Computed values

Calculations on BaCaSn2O6 (space group P4/mmm, no. 123) with DFT (LDA) yield a formation enthalpy of -2.52 eV/atom.
With PET-MAD-S 1.6 (machine-learned potential), we obtain for CdSnHg2Te4 (space group Pmmm, no. 47) a shear modulus (VRH average) of 19.22 GPa, a Young's modulus (Voigt–Reuss–Hill average) of 50.86 GPa, a ν_H of 0.323, a v_L (polycrystal) of 3.010 km s⁻¹, a polycrystalline shear wave velocity of 1.540 km s⁻¹ and a θ_D^el of 166.7 K.
With DFT-PBEsol, we obtain for ZrNbMoN3 (space group P2_1/m, no. 11) a d_min(N–first shell) of 2.155 Å and a first-shell N bond distance (max.) of 2.248 Å.
Calculations on Ge4SSe3 (space group Pmc2_1, no. 26) (uniaxially strained by -2% along [100]) with HSE06@PBE yield a calculated band-gap energy of 1.29 eV. Measurements on GeS0.25Se0.75 (alloy, Pnma) find a band gap of 1.27 eV (nanostructure, diffuse reflectance).
Calculations on CoAg (space group P4/mmm, no. 123) with WC yield a net magnetic moment μ of 0.88 Bohr magnetons per atom.
With HSEsol, we obtain for BaSrTi2O6 (space group Amm2, no. 38) a calculated band-gap energy of 3.47 eV. Experiment gives Ba0.5Sr0.5TiO3 (alloy, Pm-3m) an optical gap of 3.2 eV (film, spin-coated at 8000 rpm on Si(100), annealed 850 C, reflectance Tauc plot).
With DFT-PBEsol, we obtain for BaMgOS (space group R3m, no. 160) (same cell size and shape as SrMgOS) a calculated band-gap energy of 2.09 eV.
With rSCAN, we obtain for Na4MnN2S (space group P4/mmm) (at 1.5 GPa) a D(E) averaged from about 0.2 eV below to about 0.2 eV above E_F of 0.235 states/eV per atom.
Calculations on Ta2Nb3N5 (space group C2/m, no. 12) with DFT (LDA) (remark: doubtful: it includes the strain energy of another functional's geometry) yield a formation enthalpy of -1.36 eV/atom.
Calculations on AlVO4 (space group I4_1/a, no. 88) with PET-OMAD-S (machine-learned potential) yield a lowest optical phonon frequency at Γ (imaginary shown as negative) of 60.26 cm^-1.
Calculations on Tl4V2O7 (space group P-3m1) (+2% uniaxial strain along [1-100], other dimensions held) with PW91 (remark: doubtful) yield an electron band mass of 1.28 mₑ.
With PET-MAD-S 1.6 (machine-learned potential), we obtain for a sheet of GaS (+1% uniaxial strain in its plane, at right angles to a shortest lattice vector, other dimensions held) (remark: without LO-TO splitting) a maximum zone-center phonon frequency (no LO-TO splitting) of 365 cm^-1.
With MACE-MPA-0 (machine-learned potential), we obtain for TaZrSi2 (space group R-3m, no. 166) (remark: without LO-TO splitting) a maximum zone-center phonon frequency (no LO-TO splitting) of 347 cm^-1.
Calculations on Ga2AlP3 (space group I-4m2, no. 119) with DFT-PBE yield a bulk modulus of 78 GPa.
Calculations on ZrTaGe2Si2 (space group C2, no. 5) with DFT-PBEsol yield a D(E) averaged from about 0.2 eV below to about 0.2 eV above E_F of 0.255 states/eV per atom.
Calculations on PdTeSe (space group P3m1, no. 156) ((0001) plane strained biaxially by +3%) with PBE+D3(BJ) yield a V/N of 21.9 Å³/atom.
Calculations on face-centered cubic Ru with LAK yield a V/N of 14.1 Å³/atom. Experiment gives Ru (P63/mmc) a volume of 13.55 Å³/atom (diffraction).
With DFT-r2SCAN, we obtain for MgGe3O7 (space group C2, no. 5) an electron band mass of 0.32 mₑ.
With DFT-PBEsol, we obtain for Li4ScNbN4 (space group P2/m, no. 10) (uniaxially strained by -3% along [100]) a first-shell N bond distance (max.) of 2.217 Å and an average Poisson strain of 0.444 %.
Calculations on In3GaAs4 (space group P-43m, no. 215) (same cell size and shape as In3GaSb4) with DFT-PBE (remark: doubtful; without LO-TO splitting) yield a maximum zone-center phonon frequency (no LO-TO splitting) of 143 cm^-1.
With vdW-DF2, we obtain for VAsO5 (space group P-1, no. 2) an electron band mass of 4.00 mₑ.
Calculations on SrCr2Al9 (space group P6/mmm) with DFT-PBE yield a cell parameter a of 8.386 Å and a unit-cell parameter c of 3.630 Å.
With PET-OMat-S+D3(BJ) (machine-learned potential), we obtain for K3AgCr2O8 (space group P-3m1, no. 164) (remark: without LO-TO splitting) a maximum zone-center phonon frequency (no LO-TO splitting) of 953 cm^-1.
Calculations on VWSi2 (space group Pmmm, no. 47) with PET-MAD-S 1.6 (machine-learned potential) yield a formation enthalpy of -0.05 eV/atom.